Calculations on Na2CdGeO4 (I-42m) with r2SCANh yield a V/N of 14.2 Å³/atom.
With r2SCAN+U, we obtain for TiF3 (I41/a) a magnetic moment per atom of 0.25 Bohr magnetons per atom.
Calculations on UOsSi (P6₃/mmc, no. 194) with r²SCAN yield an enthalpy of formation of -0.49 eV per atom.
With r²SCAN, we obtain for KGd₄N₄F (I4/m, no. 87) a calculated density of 7.63 g cm⁻³, an energy above the convex hull of competing phases of 169 meV atom⁻¹ and a crystal binding energy relative to isolated atoms of 5.54 eV per atom.
With r2SCAN+U, we obtain for Cs7Ni2F11 (I4/mmm) a magnetic moment per atom of 0.00 Bohr magnetons per atom.
Calculations on KBiFe₂O₅ (R3, no. 146) with r2SCAN+U yield a maximum atomic magnetic moment μ_max of 4.01 μB, a net magnetization of 0.00 T and an energy advantage of parallel spin alignment over the best alternative arrangement of -155 meV per magnetic atom.
Calculations on LuHf4Ga4As (Pmmn) with r²SCAN yield a calculated density of 10.68 g cm⁻³, an energy above the convex hull of competing phases of 26 meV atom⁻¹, a crystal binding energy relative to isolated atoms of 5.20 eV per atom and a density of states at the Fermi energy of 0.37 per eV per atom.
Calculations on KAgFe2Te4 (P2) with r2SCAN+rVV10 yield a V/N of 32.9 Å³/atom.
Calculations on Cs₃GaTe₃ (P6̄2m, no. 189) with r²SCAN yield a V/N of 50.0 Å³/atom.
With r²SCAN, we obtain for Ba₅Pt₂Bi (I4/mcm, no. 140) an enthalpy of formation of -0.85 eV per atom.
With r²SCAN, we obtain for Li₄Cu₃PS₃ (P3m1, no. 156) (nonmagnetic calculation) a V/N of 16.0 Å³/atom.
With r2SCAN+rVV10, we obtain for ScAlCO (R3̄m, no. 166) an energy above the convex hull of competing phases of 15 meV atom⁻¹.
Calculations on ZrMoPd₆ (P4/mmm, no. 123) with r²SCAN yield an enthalpy of formation of -0.42 eV per atom.
With GGA-PBE, we obtain for CuNiS₄ (P2/m, no. 10) a V/N of 15.9 Å³/atom.
Calculations on Ta₂MoB₂ (Cmmm, no. 65) (nonmagnetic calculation) with GGA-PBE yield an enthalpy of formation of -0.58 eV per atom.
Calculations on RbY(SeO3)Cl2 (P-1) with r²SCAN yield a calculated density of 3.19 g cm⁻³, an energy above the convex hull of competing phases of -1 meV atom⁻¹ and a crystal binding energy relative to isolated atoms of 4.54 eV per atom.
With r²SCAN, we obtain for NiRhIn₂ (Fm3̄m, no. 225) a V/N of 15.9 Å³/atom.
With r2SCAN+rVV10, we obtain for NaYTeSe (P3m1) a V/N of 28.3 Å³/atom.
Calculations on La₂CeAs₃ (P3̄m1, no. 164) with r²SCAN yield a calculated density of 6.08 g cm⁻³, an energy above the convex hull of competing phases of 0 meV atom⁻¹, a crystal binding energy relative to isolated atoms of 5.22 eV per atom and a density of states at the Fermi energy of 0.43 per eV per atom.
Calculations on LaPdAu (Pnma) with r²SCAN yield a calculated density of 10.88 g cm⁻³, an energy above the convex hull of competing phases of 11 meV atom⁻¹, a crystal binding energy relative to isolated atoms of 4.70 eV per atom and a density of states at the Fermi energy of 0.46 per eV per atom.
Calculations on AgCuO2 (R-3m) with r²SCAN yield a calculated density of 7.22 g cm⁻³ and a crystal binding energy relative to isolated atoms of 3.62 eV per atom.
Calculations on NbNSe (Pmmn) with r²SCAN yield an enthalpy of formation of -0.96 eV per atom.
Experimentally, Gd5Ga3 (P4/ncc) has a volume of 26.46 Å³/atom (diffraction). With r²SCAN, we obtain for Gd5Ga3 (I4/mcm) a V/N of 26.4 Å³/atom.
Calculations on KV4C2O3 (P63/mmc) with r²SCAN yield an enthalpy of formation of -1.49 eV per atom.